formula  space group  case  theory  remark  result  lab value
niccolite (nickel monoarsenide)  -  (10$\bar{1}$0) surface plane, 12.6 Å thin film  LDA  -  work function 5.13 eV  -
TaSiC2  P3m1  P substituting for C (site 5 of 6), 1 in 18  GGA-PBEsol  -  lattice constant a 3.213 Å; lattice constant c 16.65 Å; mean distance from the doped site to its 4 nearest neighbours 2.370 Å; change in volume per atom 2.086 %  -
ScInAl$_{2}$O$_{6}$  R3, No. 146  -  r²SCAN  -  calculated band gap 4.31 eV  -
TaMo2SnSe6S2  P-6m2  -  PBE+D3(BJ)  -  density 6.929 g/cm³; mean distance to the nearest neighbour 2.574 Å; lattice constant a 3.334 Å; lattice constant c 25.63 Å; mean distance from S to its 3 nearest neighbours 2.433 Å; mean distance from Se to its 3 nearest neighbours 2.634 Å  -
HfZrTi$_{2}$N$_{4}$  I$\bar{4}$m2, No. 119  neutral nitrogen vacancy (VN) (next to 1 Hf, 3 Ti and 2 Zr), simulation box of 32 atoms  GGA-PBEsol  -  density of states within about 0.4 eV of the Fermi level 0.411 states/eV per atom  -
Au$_{3}$Ag$_{2}$  Immm, No. 71  (001) surface plane, 14.3 Å thin film  GGA-PBEsol  -  density of states within about 0.2 eV of the Fermi level 0.269 states/eV per atom  -
NbHfO4  P4/mmm, No. 123  (101) surface, 5.8 Å film  PET-OMat-S (machine-learned potential)  -  surface energy 0.84 J/m2  -
GaAlN$_{2}$  Pmn2$_{1}$, No. 31  (100) surface plane, 7.9 Å thin film  LDA  -  calculated smallest direct gap 2.073 eV  -
MoPt$_{2}$Si$_{3}$  Pmc2$_{1}$, No. 26  gold incorporated on the platinum sublattice (AuPt) (5-fold site), on 1 of 8 sublattice sites  GGA-PBE  -  lattice constant a 3.510 Å; lattice constant b 9.270 Å; lattice constant c 5.551 Å; mean distance from the doped site to its 5 nearest neighbours 2.544 Å; change in volume per atom 0.648 %  -
GaAlTe2  P3m1  sheet, 1 layer  r²SCAN+D3(BJ)  -  energy of formation -0.38 eV/atom  -
Ba$_{2}$CaPbZr$_{4}$O$_{12}$  I4/mmm, No. 139  -  LDA  -  density 6.468 g/cm³; mean distance to the nearest neighbour 2.213 Å; lattice constant a 5.810 Å; lattice constant c 16.41 Å; mean distance from Pb to its 12 nearest neighbours 2.892 Å; mean distance from Ca to its 12 nearest neighbours 2.868 Å  -
Ga$_{2}$SiTe  P3m1, No. 156  (11$\bar{2}$0) surface plane, 6.2 Å thin film  HSE06+D3(BJ)  -  calculated smallest direct gap 1.370 eV  -
MoSeTe  P3m1, No. 156  -  rev-vdW-DF2  -  volume 22.8 Å³/atom  -
c-boron monoarsenide  -  neutral arsenic vacancy (VAs), simulation box of 54 atoms  GGA-PBEsol  doubtful  net spin moment of the cell 0.110 μB; largest spin moment on one atom 0.004 μB  -
Fe2SSe  P4mm  sheet, 1 layer  rev-vdW-DF2  doubtful  work function 4.99 eV  -
Ge$_{2}$SbAlTe$_{5}$  P3m1, No. 156  neutral interstitial fluorine atom ($\mathrm{F_{i}}$), simulation box of 36 atoms  vdW-DF-cx  doubtful: the moment doesn't fit the electron count, so bands are partly filled on this k-mesh  net spin moment of the cell 0.565 μB; largest spin moment on one atom 0.057 μB  -
zinc-blende aluminium antimonide  -  (110) surface plane, 13.1 Å thin film  PBEsol+D3  -  electron affinity 4.31 eV  electron affinity 3.6 eV ((110) face, photoelectric threshold minus the band gap)
Hf$_{2}$Ti$_{3}$CN$_{4}$  R$\bar{3}$m, No. 166  zirconium incorporated on the hafnium sublattice (ZrHf), 16.7% Zr substitution  r²SCAN  -  density of states within about 0.4 eV of the Fermi level 0.363 states/eV per atom  -
TiVTe$_{4}$  -  bismuth incorporated on the tellurium sublattice ($\mathrm{Bi_{Te}}$) (next to 1 Ti and 2 V) in a sheet, on 1 of 24 sublattice sites  GGA-PBEsol  -  lattice constant a 3.579 Å; lattice constant b 6.194 Å; height between the outermost atoms 3.699 Å; mean distance from the doped site to its 3 nearest neighbours 2.895 Å; change in area per atom -0.595 %  -
Na$_{2}$H$_{8}$AsPO$_{10}$  Pm, No. 6  -  GGA-PBEsol  -  mean distance from As to its 4 nearest neighbours 1.717 Å; mean distance from P to its 4 nearest neighbours 1.556 Å  -
potassium chromium disulfide  R$\bar{3}$m, No. 166  strontium incorporated on the potassium sublattice (SrK), on 1 of 7 sublattice sites  vdW-DF-cx  doubtful: the moment doesn't fit the electron count, so bands are partly filled on this k-mesh  calculated widest gap near the Fermi level 1.003 eV; calculated gap between filled and empty levels 0.000 eV  -
germanane (germanium monohydride)  P$\bar{3}$m1, No. 164  2D slab, 2L  LDA  -  electron affinity 3.90 eV  -
2H-aluminium nitride  -  (10$\bar{1}$0) surface plane, 13.5 Å thin film  HSE06@PBE  -  calculated smallest direct gap 4.129 eV  bulk AlN (wurtzite, P63mc): band gap 6.3 eV (298 K)
Mg$_{2}$GeSiN$_{4}$  Pc, No. 7  -  SevenNet-l3i5 (machine-learned potential)  -  shear modulus (Hill average) 90.19 GPa; Young's modulus (Hill average) 227.1 GPa; Poisson's ratio (Hill average) 0.259  -